First-principles data

hybrid DFT (HSE06) run on SnReS2Se2 (P-6m2) finished: DOS near EF (about ±0.2 eV) = 0.304 states/eV per atom
hybrid DFT (HSE06) run on TaAg2Cu3 (P4mm), at 4 GPa finished: DOS near EF (about ±0.2 eV) = 0.432 states/eV per atom
r2SCAN+rVV10 run on TiHf3S5Se3 (P3m1) (remark: without LO-TO splitting) finished: highest Γ-point phonon frequency = 334 cm-1
HISS run on ZrSnO4 (Cmmm), at a pressure of 8 GPa finished: computed energy gap = 5.3 eV
DFT (r2SCAN) run on MoMnIrSi (Imm2) (remark: doubtful) finished: DOS near EF (about ±0.4 eV) = 0.310 states/eV per atom, spin polarisation near the Fermi level = 53.02 %, max. atomic spin moment ms = 3.093 Bohr magnetons
DFT (PBEsol) run on Si2CGe (P-4m2), uniaxially strained by -1.5% along [100] finished: V/N = 15 Å³/atom
hybrid DFT (HSE06) run on GeSi3 (P-4m2), at a pressure of 2 GPa finished: computed energy gap = 0.9 eV
DFT (r2SCAN) run on HfThCl8 (I-4m2) finished: static relative permittivity = 14
DFT (PBEsol) run on Ag4SiGeTe6 (Cm) finished: min. optical phonon freq. at Γ (imag. as negative) = 25.50 cm-1
hybrid DFT (HSE06) run on Y2ZrRh3 (P-3m1) finished: formation energy from the elements = -1.0 eV per atom
DFT (PBEsol) run on NbMo2Pt (Ama2) finished: DOS near EF (about ±0.2 eV) = 1.194 states/eV per atom, VRH shear modulus G = 97.01 GPa, VRH Young's modulus = 259.0 GPa, VRH Poisson's ratio = 0.335, polycrystalline P-wave velocity = 5.566 km s⁻¹, transverse sound velocity vt of the polycrystalline aggregate = 2.772 km s⁻¹
DFT (PBEsol) run on BaAl2O4 (P6322), -1.5% uniaxial strain along [0001] (remark: without LO-TO splitting) finished: highest Γ-point phonon frequency = 1001 cm-1
CHGNet 0.3.0 (machine-learned potential) run on Mg2LaHgP3 (P63/mmc), uniaxially strained by -1.2% along [11-20] (remark: without LO-TO splitting) finished: highest Γ-point phonon frequency = 307 cm-1
DFT (PBEsol) run on Li2Ga (Cmcm), uniaxially strained by -2% along [010] finished: V/N = 15 Å³/atom; vs experiment: unstrained Li2Ga (Cmcm): volume 15.83 Å³/atom (diffraction)
OFR2 run on CdRhPdZn (F-43m) finished: formation energy from the elements = -0.3 eV per atom
optB88-vdW run on ZnN6 (C2) finished: V/N = 14 Å³/atom
DFT (LDA) run on AgCuAl6 (Fm-3m) (remark: without LO-TO splitting) finished: highest Γ-point phonon frequency = 364 cm-1
r2SCAN+SOC run on AuZn (P213) finished: V/N = 16 Å³/atom; vs experiment: AuZn (Pm-3m): volume 15.58 Å³/atom (diffraction)
r2SCAN+SOC run on Ti3NbCN3 (P4/mmm) finished: DOS near EF (about ±0.2 eV) = 0.388 states/eV per atom
PET-OMat-S (machine-learned potential) run on Cu4Zn2Si2Se5S3 (P1) finished: V/N = 20 Å³/atom
DFT (r2SCAN) run on Ti6CuSn2 (P-62m) finished: DOS near EF (about ±0.2 eV) = 0.984 states/eV per atom
DFT (PBEsol) run on Ti2Nb2N3 (I4/mmm), at the lattice parameters of Ti2Mo2N3 finished: ab-plane electron-phonon resistivity at 300 K = 22.39 micro-ohm cm, phonon resistivity ρph parallel to c at T = 300 K = 22.64 micro-ohm cm, electron-phonon coupling constant λ = 0.512, conduction-electron mean free path at 300 K = 5.052 nm
DFT (PBEsol) run on SrIn2 (I41/amd) finished: V/N = 31 Å³/atom
B1WC run on KGaSe2 (I-42d) finished: computed direct gap Eg,dir = 2.785 eV